Simulation summary

Compound & Space group & Case & Method & Remark & Result & experiment \\
\hline
tetragonal Hf$_3$Si$_2$ & P4/mbm, No. 127 & substitutional palladium impurity at the silicon site (PdSi), with 12.5% palladium & r²SCAN & - & mean density of states in a window of roughly ±0.4 eV centred on E$_F$ 0.697 states/eV per atom & - \\
delafossite CuFeO2 & R-3m & - & AM05 & - & mean density of states in a window of roughly ±0.4 eV centred on E$_F$ 0.835 states/eV per atom; DOS spin polarization near E$_F$ -19.79 %; largest local spin magnetic moment μ$_{spin}$ 3.658 Bohr magnetons & ordered moment 4.4 μB (for Fe, by neutron diffraction) \\
hexagonal CoPdGe & P$\bar{6}$2m, No. 189 & - & LDA & not the ground state & mean density of states in a window of roughly ±0.4 eV centred on E$_F$ 1.135 states/eV per atom; DOS spin polarization near E$_F$ -59.81 %; largest local spin magnetic moment μ$_{spin}$ 0.991 Bohr magnetons & - \\
monoclinic Al$_4$Fe$_8$U & C2/m, No. 12 & neutral aluminum on the iron site (AlFe) (site 2 of 2), periodic cell with 26 atoms & LDA+SOC & doubtful & mean density of states in a window of roughly ±0.4 eV centred on E$_F$ 1.109 states/eV per atom; total spin moment per cell 19.16 Bohr magnetons; largest local spin magnetic moment μ$_{spin}$ 1.951 Bohr magnetons; largest orbital moment magnitude on any atom 0.630 Bohr magnetons & - \\
Cu3AsSe4 & I-42m & Ni substituting for Cu (site 2 of 2), 1 in 12 & PBEsol & - & mean density of states in a window of roughly ±0.4 eV centred on E$_F$ 0.437 states/eV per atom & - \\
rhombohedral Co$_2$IrSc$_4$ & R$\bar{3}$m, No. 166 & neutral iridium on the scandium site (IrSc) (11-fold site), periodic cell with 28 atoms & HSE06 & - & mean density of states in a window of roughly ±0.4 eV centred on E$_F$ 0.448 states/eV per atom & - \\
AlB2-type yttrium diboride & - & substitutional chromium impurity at the yttrium site (CrY), 1 of 8 replaced & HSE06 & - & mean density of states in a window of roughly ±0.4 eV centred on E$_F$ 0.199 states/eV per atom; DOS spin polarization near E$_F$ -15.53 %; total spin moment per cell 1.645 Bohr magnetons; largest local spin magnetic moment μ$_{spin}$ 3.060 Bohr magnetons & - \\
orthorhombic Cu$_4$Au & Immm, No. 71 & - & r2SCAN+SOC & - & mean density of states in a window of roughly ±0.4 eV centred on E$_F$ 0.284 states/eV per atom & - \\
Zr2TiIr2In3 & Amm2 & - & HSE06 & - & mean density of states in a window of roughly ±0.4 eV centred on E$_F$ 0.263 states/eV per atom & - \\
hexagonal Ga$_3$FeNb$_2$ & P6$_3$/mmc, No. 194 & - & PBEsol & - & mean density of states in a window of roughly ±0.4 eV centred on E$_F$ 0.682 states/eV per atom; DOS spin polarization near E$_F$ -9.14 %; largest local spin magnetic moment μ$_{spin}$ 1.001 Bohr magnetons & - \\
orthorhombic W$_2$Ir$_2$ZrHf & Imm2, No. 44 & - & r²SCAN & - & mean density of states in a window of roughly ±0.4 eV centred on E$_F$ 0.797 states/eV per atom; isotropic shear modulus μ (Hill approximation) 97.68 GPa; E$_{Hill}$ 259.0 GPa; Hill-averaged Poisson ratio 0.326; longitudinal sound speed in the polycrystalline material 4.826 km s⁻¹; polycrystalline shear wave velocity 2.454 km s⁻¹ & - \\
Zr5Si2As & Fmmm & - & PBEsol & - & mean density of states in a window of roughly ±0.4 eV centred on E$_F$ 0.797 states/eV per atom & - \\
tetragonal AlPd$_5$Ta & P4/mmm, No. 123 & neutral vacancy on the tantalum sublattice (VTa), periodic cell with 28 atoms & PBEsol & - & mean density of states in a window of roughly ±0.4 eV centred on E$_F$ 0.353 states/eV per atom & - \\
In4NPAs2 & P-42m & Si substituting for As, 1 in 8 & r2SCAN+SOC & - & mean density of states in a window of roughly ±0.4 eV centred on E$_F$ 0.188 states/eV per atom & - \\
tetragonal AgRuSc$_4$ & P4/mmm, No. 123 & neutral silver on the scandium site (AgSc) (next to 4 Ag and 9 Sc), periodic cell with 24 atoms & r2SCAN+SOC & - & mean density of states in a window of roughly ±0.4 eV centred on E$_F$ 0.905 states/eV per atom & - \\
tetragonal Al$_7$Cu$_4$Co$_3$ & P4/mmm, No. 123 & substitutional zinc impurity at the aluminum site (ZnAl) (site 1 of 4), with 7.14% zinc & PBEsol & - & mean density of states in a window of roughly ±0.4 eV centred on E$_F$ 0.363 states/eV per atom; DOS spin polarization near E$_F$ -1.32 %; largest local spin magnetic moment μ$_{spin}$ 0.500 Bohr magnetons & - \\